- La2Sn2O7 (lanthanum tin oxide) (P-1): DFT (r2SCAN) bulk modulus 73 GPa; vs expt.: La2Sn2O7 (Fd-3m): bulk modulus 183 GPa (powder, synchrotron XRD in diamond anvil cell)
- CrFe14Si (chromium iron silicide) (Cmmm): DFT (r2SCAN) density 7.63 g/cm³, energy above competing phases 38 meV/atom, cohesive energy 4.62 eV/atom, states at Fermi level 0.58 per eV per atom